Crystal; Space group; System; Theory; Remark; Result; lab value
ordered SrZr0.5Ti0.5O3; #87; (100)-oriented surface, 11.2 Å thick layer; DFT (LDA); -; CBM depth below vacuum 3.51 eV; -
HfGeSn2O8; #119; -; MACE-MPA-0+D3(BJ) (machine-learned potential); -; cell volume per atom 12.6 Å³ per atom; -
ordered W0.75Mo0.25S2; #44; neutral S vacancy (site 4 of 4), supercell of 24 atoms; PBE+D3(BJ); -; "average nearest-neighbor outward relaxation at the defect site -0.031 angstrom; greatest distance moved by any host atom 0.041 angstrom"; -
ZrTi2C3; #164; -; DFT (r2SCAN); -; electronic density of states near the Fermi level (within about 0.2 eV) 0.133 states/eV per atom; -
ordered Hf0.4Zr0.6S2; #12; -; DFT (r2SCAN); doubtful: differences from other cells or methods may come from unequal k-meshes, smearings or other settings; conduction-band effective mass 0.67 m0; -
BeZnO2; #122; (110)-oriented surface, 9.0 Å thick layer; SCAN; doubtful: it includes the strain energy of another functional's geometry; E_surf 1.35 J/m^2; -
WO3; Pm-3m; neutral Li interstitial, 32-atom cell; vdW-DF-C09; -; "computed largest energy gap near the Fermi level 0.565 eV; computed energy gap between occupied and unoccupied states 0.000 eV"; undoped WO3 (phase not stated): band gap 2.8 eV (indirect, approximate)
open-framework Si (Si24); Cmcm; neutral Si vacancy (site 1 of 3), 60-atom cell, from the pure elements; MACE-MPA-0 (machine-learned potential); -; E_form 2.44 eV; -
orthorhombic platinum monosilicide; #62; -; DFT-PBE; -; "cell parameter a 5.661 angstrom; b-axis length 3.635 angstrom; lattice constant c 5.995 angstrom; density 12.02 g/cm3; average distance from each atom to its closest neighbor 2.442 angstrom; closest atom–atom distance 2.442 angstrom"; a = 5.93 Å (oP8, on the paper's own axes), density 12.4 g/cm³ (orthorhombic, 298 K)
L10 NiPd; P4/mmm; (110) surface, 9.6 Å film; PET-OMat-S (machine-learned potential); -; E_surf 1.77 J/m^2; -
ordered Hf0.5Ti0.5N; #187; -; SevenNet-0 (machine-learned potential); -; "C44 113.2 GPa; VRH Poisson's ratio 0.311; polycrystalline longitudinal elastic wave velocity vl 6.673 km/s; speed of sound (shear waves, polycrystal) 3.491 km/s; elastic-constant Debye temperature TD 527.4 K"; -
Mg3Sn; #194; (0001)-oriented surface, 10.4 Å thick layer; DFT-PBE; -; workfunction 3.32 eV; -
1T-platinum(IV) selenide; #164; -; LDA (VWN); -; electronic density of states near the Fermi level (within about 0.2 eV) 0.250 states/eV per atom; -
Mg6CrZnO8; #123; -; DFT-PBEsol; -; "electronic density of states near the Fermi level (within about 0.4 eV) 0.074 states/eV per atom; spin polarization near the Fermi level 66.26 %; maximum local spin moment 2.992 μB"; -
Cd3Se2Te; P3m1; (11-20) surface, 4.4 Å film; HSEsol; -; computed smallest direct gap 2.728 eV; -
Nb2WO8; #65; -; DFT-PBE; -; hole effective mass (harmonic mean over directions) 2.000 m0; -
NbSSe; -; 2D sheet; DFT-PBEsol; -; workfunction 5.82 eV; -
2H-stannic sulfide; -; 2D sheet, 4 monolayers; hybrid DFT (HSE06); -; computed band gap 2.21 eV; SnS2 (P-3m1): band gap 2.27 eV (monolayer)
molybdenum monophosphide (MoP); #156; S dopant on a P site, 1-in-18 replacement; DFT (r2SCAN); -; electronic density of states near the Fermi level (within about 0.4 eV) 0.380 states/eV per atom; -
3R-tungsten(IV) sulfide; #160; 2D sheet, 3 monolayers; optB88-vdW; doubtful; CBM depth below vacuum 4.12 eV; -
A15 Ta3Au; #223; -; RPBE; -; computed band gap 0.00 eV; band gap 0 eV (A15, a metal, no gap)
ZrOs; Pm-3m; -; PET-MAD-S 1.6 (machine-learned potential); -; ΔEf -0.62 eV per atom; -
TiWO5; Pmn21; (100) surface, 9.5 Å film; HSEsol; -; computed smallest direct gap 2.865 eV; -
titanium monosilicide (TiSi); #65; Ge dopant on a Si site, 12.5% Ge doping, +1.2% biaxial strain in the (100) plane; DFT-PBEsol; -; electronic density of states near the Fermi level (within about 0.4 eV) 0.599 states/eV per atom; -
H2FeSO5; #15; -; DFT (LDA); -; maximum local spin moment 3.553 μB; -
Ge7Si5; #156; neutral Ge vacancy (site 2 of 7), supercell of 48 atoms; hybrid DFT (HSE06); doubtful: the moment doesn't fit the electron count, so bands are partly filled on this k-mesh; "computed energy gap between occupied and unoccupied states 0.000 eV; cell spin magnetic moment 1 μB; maximum local spin moment 0.187 μB"; -
TaIrSi; #62; -; DFT (r2SCAN); -; "cell parameter a 6.408 angstrom; b-axis length 3.785 angstrom; lattice constant c 7.284 angstrom"; a = 6.381, b = 3.787, c = 7.268 Å (diffraction, on the paper's own axes)
Na3TaS4; P-43m; neutral S vacancy, 32-atom cell, from the pure elements; DFT-PBEsol; -; E_form 3.71 eV; -
HfNbO4; P-4m2; Sb substituting for Nb, 1 in 4; DFT-PBEsol; -; "cell parameter a 3.587 angstrom; lattice constant c 5.115 angstrom; avg. dopant–NN distance (8 neighbors) 2.356 angstrom; relative variation of the volume per atom 4.112 %"; -
MgCd4ZnS6; P3m1; Hg substituting for Cd (site 3 of 4), 1 in 16; DFT (r2SCAN); -; "computed largest energy gap near the Fermi level 1.750 eV; computed energy gap between occupied and unoccupied states 1.750 eV"; -
ordered Hf0.5Ti0.5SSe; #6; -; PBE+D3(BJ); doubtful; electronic density of states near the Fermi level (within about 0.2 eV) 0.129 states/eV per atom; -
gallium monoselenide (GaSe); -; 2D sheet; DFT-PBEsol; -; valence band maximum below the vacuum level 5.84 eV; -